Calculated properties

scandium vanadium oxide (ScVO3) [R-3] was studied in HSE06 hybrid DFT (remark: the magnetic order is undecided), where its highest magnetic moment on any atom equals 1.55 μ_B, its μ_0M_s equals 0.00 T and its min(E_non-FM) − E_FM equals -1 meV per magnetic atom. Within r2SCAN meta-GGA, NaMn3V4O12 [Im-3] is found to have a highest magnetic moment on any atom of 3.50 μ_B, a μ_0M_s of 1.07 T, a magnitude of the spin polarization at the Fermi level of 100 % and a min(E_non-FM) − E_FM of 21 meV per magnetic atom. cadmium manganese iodide (CdMn2I6) [P-31m] was studied in r²SCAN+U+rVV10, where its highest magnetic moment on any atom equals 4.63 μ_B, its μ_0M_s equals 0.00 T and its min(E_non-FM) − E_FM equals -1 meV per magnetic atom. Within r²SCAN+U, Al2Ba3Fe2Ga2O12 [P2_1] is found to have a highest magnetic moment on any atom of 3.76 μ_B, a μ_0M_s of 0.00 T and a min(E_non-FM) − E_FM of -2 meV per magnetic atom. Within r2SCAN meta-GGA, the Fe-Pt compound Fe3Pt5 [Ibam] is found to have a highest magnetic moment on any atom of 3.41 μ_B, a μ_0M_s of 1.19 T, a magnitude of the spin polarization at the Fermi level of 46 % and a min(E_non-FM) − E_FM of 83 meV per magnetic atom. Within r2SCAN meta-GGA, the Sc-Mn-Ni compound Sc3MnNi8 [R3m] is found to have a highest magnetic moment on any atom of 4.03 μ_B, a μ_0M_s of 0.40 T, a magnitude of the spin polarization at the Fermi level of 46 % and a min(E_non-FM) − E_FM of 19 meV per magnetic atom. Within r²SCAN+U, BaCu2O10PtSr2Y2 [Cm] is found to have a highest magnetic moment on any atom of 0.64 μ_B, a μ_0M_s of 0.00 T and a min(E_non-FM) − E_FM of -3 meV per magnetic atom. Within r²SCAN+rVV10, trirutile O6Ta2V is found to have a highest magnetic moment on any atom of 2.04 μ_B, a μ_0M_s of 0.00 T and a min(E_non-FM) − E_FM of -17 meV per magnetic atom. Within r²SCAN+rVV10, CuC6H10O4N2·2H2O [P2_1] is found to have a highest magnetic moment on any atom of 0.65 μ_B, a μ_0M_s of 0.00 T and a min(E_non-FM) − E_FM of -1 meV per magnetic atom. copper vanadium oxide (Cu2V2O7) [Fdd2] was studied in r2SCAN meta-GGA, where its highest magnetic moment on any atom equals 0.65 μ_B, its μ_0M_s equals 0.00 T and its min(E_non-FM) − E_FM equals -10 meV per magnetic atom. When it is measured, the ordered moment is 0.93 μB (for Cu, neutron diffraction). the Ta-Mn-Al compound TaMn2Al5 [I4/mmm] was studied in r2SCAN meta-GGA, where its highest magnetic moment on any atom equals 2.76 μ_B, its μ_0M_s equals 0.51 T, its magnitude of the spin polarization at the Fermi level equals 19 % and its min(E_non-FM) − E_FM equals 21 meV per magnetic atom. B2GeMn5 [I4/mcm] was studied in r2SCAN meta-GGA, where its highest magnetic moment on any atom equals 2.65 μ_B, its μ_0M_s equals 1.44 T, its magnitude of the spin polarization at the Fermi level equals 25 % and its min(E_non-FM) − E_FM equals 39 meV per magnetic atom.